Calculated properties

According to PBE, N at the S position (N_S) (site 3 of 3) in Cd4S3Se (space group R3m) (substituted fraction x = 1/12) (remark: doubtful) has a computed widest gap near the Fermi level of 0.619 eV.
At the LDA level, Pb6Te2SeS3 (space group C2/m) (remark: doubtful) shows a hole mass (harmonic mean over directions) of 0.103 m_e.
At the SevenNet-0 (machine-learned potential) level, C at the N position (C_N) (site 3 of 4) in alpha-Si3N4 (substituted fraction x = 1/16) shows a substitution energy of 3.6 eV.
In the lab, MoTe2 (P63/mmc) shows an electron affinity of 4.14 eV (film, 5.6 nm, UPS valence edge combined with the Tauc gap). According to HSE06@PBE, a 2D sheet of 3R-MoTe2 (1-layer slab) has an electron affinity of 3.4 eV.
At the PBEsol level, a (110) film of FeRh (about 10 Å thick) shows a lattice constant a of 2.963 Å, a lattice constant b of 4.191 Å, a mean distance to the nearest neighbour of 2.532 Å and a height between the outermost atoms of 8.486 Å.
At the r2SCAN level, AgTlTe(010) (space group Pnma) (7.3 Å thin film) shows an electron affinity of 3.8 eV.
At the LDA level, PrFe2GaSb (space group I4mm) (remark: doubtful) shows a volume of 18 Å³ per atom.
At the LDA level, Al substituting for Mo in 2H-MoS2 (space group P63/mmc) (1 in 8) (remark: doubtful: it includes the strain energy of another functional's geometry) shows a substitution energy of 3.4 eV.
According to PET-MAD-S 1.6 (machine-learned potential), NbW2Mo2 (space group I4mm) has an elastic constant C44 of 80.58 GPa.
According to rev-vdW-DF2, a 2D sheet of Ge4SSeTe2 (space group Pm) (2-layer) has a mean distance to the nearest neighbour of 2.585 Å, a height between the outermost atoms of 19.72 Å and a mean spacing of the layers of 11.36 Å.
At the vdW-DF2 level, Cu3RhCo2Al6 (space group Cmmm) shows a formation energy of -0.5 eV per atom.
In the lab, GeS (Pnma) shows a band gap of 1.77 eV (B16). According to PBE0@PBE, orthorhombic GeS (space group Pnma) has a computed band gap of 2.4 eV.
At the PBE+D3(BJ) level, a 2D sheet of GaS (space group R-3m) (1-layer slab) shows a cleavage energy of 0.3 J/m².
According to HSE06, SrZn2As2(11-20) (space group P-3m1) (8.5 Å thin film) has a computed band gap of 1.5 eV.
At the LDA level, FeNiB2(010) (space group P21/m) (9.1 Å thin film) (remark: doubtful) shows a density of states within about 0.2 eV of the Fermi level of 0.446 states/eV per atom.
At the PBE level, NaMgVO4 (space group Cmcm) shows a formation energy of -2.5 eV per atom.